Compound & Symmetry & Theory & Mean atomic volume [A^3/atom] & measured \\
\hline
CuAlHfTiO6 & R3, no. 146 & BLYP & 11.0 & - \\
CaCd2C3N6 & C2/m, no. 12 & DFT-PBEsol & 13.5 & - \\
HfZrSi2O8 & I-4m2, no. 119 & DFT-PBEsol & 10.8 & - \\
ZrSiN2O & Cc & DFT-PBE & 15.6 & - \\
TaNb3Ge2Se2 & C2 & WC & 17.6 & - \\
CdMgZnO3 & P1, no. 1 & DFT (r2SCAN) & 13.2 & - \\
MoCrB2 & I41md, no. 109 & SevenNet-0 (machine-learned potential) & 9.4 & - \\
Si2CGe & Pmn21, no. 31 & DFT-PBE & 15.0 & - \\
Mg2Zn3Cd3O8 & Pm, no. 6 & DFT-PBEsol & 13.4 & - \\
rhombohedral bismuth triselenide & - & PBE+D3(BJ) & 28.1 & volume = 28.38 Å³/atom (diffraction) \\
BiSbSeTe2 & R3m, no. 160 & PBE+D3(BJ) & 30.5 & - \\
RhAuPb4 & I422, no. 97 & DFT-PBEsol & 23.3 & - \\